{"compound": "L12 NbCo₃", "system": "tantalum substituting for niobium (TaNb), substitution level 1/8", "method": "DFT-PBEsol", "density of states within about 0.4 eV of the Fermi level [states/eV per atom]": 1.053}
{"compound": "Ta₃NbS₈", "space_group": "Pmm2", "method": "optB88-vdW", "remark": "doubtful", "density of states within about 0.4 eV of the Fermi level [states/eV per atom]": 0.638}
{"compound": "PtTe", "space_group": "R-3m", "system": "antimony substituting for tellurium (SbTe), 25% Sb doping", "method": "r2SCAN+rVV10", "density of states within about 0.4 eV of the Fermi level [states/eV per atom]": 0.462}
{"compound": "Ru₆Ga₅Al", "space_group": "Pmmm", "system": "neutral vacant gallium site (VGa) (site 2 of 3), 24 atoms/cell", "method": "DFT (r2SCAN)", "density of states within about 0.4 eV of the Fermi level [states/eV per atom]": 0.935}
{"compound": "HfW₂TiO₈", "space_group": "Pmmm", "method": "AM05+U", "density of states within about 0.4 eV of the Fermi level [states/eV per atom]": 0.602}
{"compound": "A15 Nb₃Sn", "space_group": "Pm-3n", "system": "arsenic substituting for tin (AsSn), 25% As doping", "method": "DFT (r2SCAN)", "remark": "doubtful", "density of states within about 0.4 eV of the Fermi level [states/eV per atom]": 0.853}
{"compound": "TiOHCl", "space_group": "Pmm2", "method": "DFT (r2SCAN)", "density of states within about 0.4 eV of the Fermi level [states/eV per atom]": 0.201, "spin polarisation near the Fermi level [%]": 38.23, "largest spin moment on one atom [μB]": 1.362}
{"compound": "B2 RhAl", "space_group": "Pm-3m", "method": "revTPSS", "density of states within about 0.4 eV of the Fermi level [states/eV per atom]": 0.317}
{"compound": "NbMoTe₄", "space_group": "P-6m2", "system": "neutral molybdenum self-interstitial (Moᵢ), 24 atoms/cell", "method": "rVV10", "remark": "doubtful", "density of states within about 0.4 eV of the Fermi level [states/eV per atom]": 0.357}
{"compound": "SrCuNiAs2", "space_group": "F222", "method": "PBE+D2", "density of states within about 0.4 eV of the Fermi level [states/eV per atom]": 0.469}
{"compound": "TiNbSi₄", "space_group": "Amm2", "system": "neutral vacant niobium site (VNb), 30 atoms/cell", "method": "DFT (r2SCAN)", "density of states within about 0.4 eV of the Fermi level [states/eV per atom]": 0.289}
{"compound": "TaSeTe", "space_group": "P-6m2", "method": "rev-vdW-DF2", "remark": "doubtful", "density of states within about 0.4 eV of the Fermi level [states/eV per atom]": 0.780}
{"compound": "Nb₃Sb", "space_group": "Pm-3n", "method": "DFT (r2SCAN)", "density of states within about 0.4 eV of the Fermi level [states/eV per atom]": 0.537}
{"compound": "Ta₂Si", "space_group": "I4/mcm", "method": "DFT-PBE", "density of states within about 0.4 eV of the Fermi level [states/eV per atom]": 0.580}
{"compound": "GdPd₂P₂", "space_group": "I4/mmm", "system": "lithium substituting for palladium (LiPd), substitution level 1/10", "method": "DFT-PBE", "density of states within about 0.4 eV of the Fermi level [states/eV per atom]": 0.522, "spin polarisation near the Fermi level [%]": -43.69, "net spin moment of the cell [μB]": 34.53, "largest spin moment on one atom [μB]": 6.891}
{"compound": "awaruite (FeNi₃)", "method": "BLYP", "density of states within about 0.4 eV of the Fermi level [states/eV per atom]": 0.835, "spin polarisation near the Fermi level [%]": -62.54, "largest spin moment on one atom [μB]": 2.769, "lab value": "ordered moment 2.75 μB (for Fe, neutron diffraction)"}
{"compound": "Co3NiSi4", "space_group": "R3", "system": "neutral Ni vacancy, 32-atom cell", "method": "RPBE", "density of states within about 0.4 eV of the Fermi level [states/eV per atom]": 0.363}
{"compound": "Y₃Pd₄", "space_group": "R-3", "system": "neutral palladium antisite on the yttrium site (PdY), 28 atoms/cell", "method": "DFT-PBEsol", "density of states within about 0.4 eV of the Fermi level [states/eV per atom]": 0.475}
{"compound": "SnPt₂Se₆", "space_group": "P-3m1", "system": "neutral vacant selenium site (VSe) (site 1 of 3), 36 atoms/cell", "method": "DFT (LDA)", "remark": "doubtful: the average over energy may be far from the value at the Fermi level itself, and can even change the other way", "density of states within about 0.4 eV of the Fermi level [states/eV per atom]": 0.234}
{"compound": "GeSi₂C₂Sn", "space_group": "P3m1", "method": "PBE+D3(BJ)", "density of states within about 0.4 eV of the Fermi level [states/eV per atom]": 0.126}
{"compound": "BaPd₂As₂", "space_group": "P2/m", "system": "neutral vacant barium site (VBa), 30 atoms/cell", "method": "rSCAN", "density of states within about 0.4 eV of the Fermi level [states/eV per atom]": 0.453}
{"compound": "Hf₄AlN₃", "space_group": "P6₃/mmc", "system": "neutral aluminum antisite on the nitrogen site (AlN) (site 1 of 2), 48 atoms/cell", "method": "DFT-PBE", "density of states within about 0.4 eV of the Fermi level [states/eV per atom]": 0.258}
{"compound": "CoNi3Al4", "space_group": "Fmmm", "system": "Cd substituting for Al (site 1 of 3), 6.25% Cd", "method": "DFT-PBE", "density of states within about 0.4 eV of the Fermi level [states/eV per atom]": 0.522, "spin polarisation near the Fermi level [%]": -9.77, "largest spin moment on one atom [μB]": 0.665}
{"compound": "orthorhombic CrAs", "system": "(0 1 0) slab, 5.4 Å thick layer", "method": "DFT-PBE", "density of states within about 0.4 eV of the Fermi level [states/eV per atom]": 0.656, "spin polarisation near the Fermi level [%]": 41.43, "largest spin moment on one atom [μB]": 2.885}
{"compound": "TaW₂N₃", "space_group": "P-62c", "method": "DFT-PBEsol", "density of states within about 0.4 eV of the Fermi level [states/eV per atom]": 0.456}
{"compound": "Hf₂NbN₃", "space_group": "P-3m1", "system": "tantalum substituting for niobium (TaNb), substitution level 1/4", "method": "DFT-PBE", "density of states within about 0.4 eV of the Fermi level [states/eV per atom]": 0.332}
{"compound": "Hf₂Ge", "space_group": "I4/mcm", "method": "r2SCAN+rVV10", "density of states within about 0.4 eV of the Fermi level [states/eV per atom]": 0.367}
{"compound": "Hf₂Mo₂C₃", "space_group": "R3m", "system": "neutral vacant carbon site (VC) (site 1 of 3), 28 atoms/cell", "method": "DFT-PBEsol", "density of states within about 0.4 eV of the Fermi level [states/eV per atom]": 0.457}
{"compound": "RuIr₂Si₆", "space_group": "P-3m1", "system": "neutral vacant silicon site (VSi) (next to 1 Ir, 3 Ru and 6 Si), 36 atoms/cell", "method": "DFT-PBEsol", "density of states within about 0.4 eV of the Fermi level [states/eV per atom]": 0.438}
{"compound": "TiMoCo", "space_group": "Ima2", "system": "platinum substituting for cobalt (PtCo), substitution level 1/8", "method": "DFT-PBE", "density of states within about 0.4 eV of the Fermi level [states/eV per atom]": 1.062}
{"compound": "Ag₆InSn", "space_group": "P4/mmm", "method": "DFT-PBE", "density of states within about 0.4 eV of the Fermi level [states/eV per atom]": 0.280}
{"compound": "L10 NiCu", "space_group": "P4/mmm", "system": "Mo substituting for Cu, 1 in 16", "method": "DFT-PBE", "remark": "doubtful", "density of states within about 0.4 eV of the Fermi level [states/eV per atom]": 0.960}